Calculated properties

cubic K3Bi
functional: PBEsol
average volume per atom: 39.0 Å³ per atom
experiment: K3Bi (P63/mmc): volume 45.17 Å³/atom (diffraction)

AlBP2 in Amm2
functional: rVV10
theoretical energy gap: 0.75 eV

Cr3InN in Pm-3m
functional: LDA
formation enthalpy: -0.29 eV per atom

Ti2NbMoS8 in C2/m, -0.5% biaxial strain in the (100) plane
functional: PBEsol
a-axis lattice constant: 11.45 Å
lattice constant b: 6.839 Å
lattice parameter c: 6.595 Å
theoretical density: 4.173 g/cc
average nearest-neighbor distance ⟨dNN⟩: 2.409 Å
shortest Nb nearest-neighbour distance: 2.440 Å

InS in P63mc
functional: r²SCAN
average volume per atom: 27.7 Å³ per atom
experiment: InS (Pnnm): volume 23.29 Å³/atom (diffraction)

HfSiO4 in F-43m, +2% biaxial strain in the (001) plane
functional: GW (G₀W₀@LDA)
theoretical energy gap: 7.21 eV
experiment: unstrained HfSiO4 (amorphous): band gap 6.0 eV

GaInN2 in P4/mmm, on the lattice of ScInN2
functional: LDA+SOC
DOS(EF): 0.201 states/eV per atom
mean magnitude of the group velocity on the Fermi surface: 2.849 10⁵ m/s

SnSi2O6 in C2
functional: MACE-MPA-0 (machine-learned potential)
average volume per atom: 14.9 Å³ per atom

ThZr2O6 in C2/m
functional: PBEsol
remark: without LO-TO splitting
highest phonon wavenumber at q = 0 (without LO–TO splitting): 711 cm-1

ordered Zr0.5Ti0.5Te2, freestanding sheet
functional: PET-OMat-S (machine-learned potential)
lowest optical phonon frequency at Γ (imaginary shown as negative): 61.19 cm-1

NaAlGe in F-43m
functional: MACE-MPA-0 (machine-learned potential)
longitudinal wave speed cL in a polycrystal: 4.605 km s⁻¹
transverse sound velocity vt of the polycrystalline aggregate: 2.431 km s⁻¹
elastic-constant Debye temperature TD: 290.0 K

LaRhSi3 in I4mm, shear strain of +3.6% between the [100] and [001] directions
functional: PET-MAD-S 1.6 (machine-learned potential)
lowest optical phonon frequency at Γ (imaginary shown as negative): 112.2 cm-1

BaCaCu2O4 in Amm2, at 2 GPa
functional: PET-OMAD-S (machine-learned potential)
average volume per atom: 14.1 Å³ per atom

ordered Mg0.125Zn0.875O in Pm, uniaxial [001] strain of -0.5%
functional: WC
theoretical energy gap: 1.07 eV

InGaAlN3 in P3m1, -1.5% biaxial strain in the (11-20) plane
functional: PBE
lowest optical phonon frequency at Γ (imaginary shown as negative): 117.2 cm-1
mean high-frequency relative permittivity: 7.699
static refractive index n(0) averaged over directions: 2.775

Ta4RuAl11 in C222
functional: PBE
remark: doubtful: it includes the strain energy of another functional's geometry
formation enthalpy: -0.28 eV per atom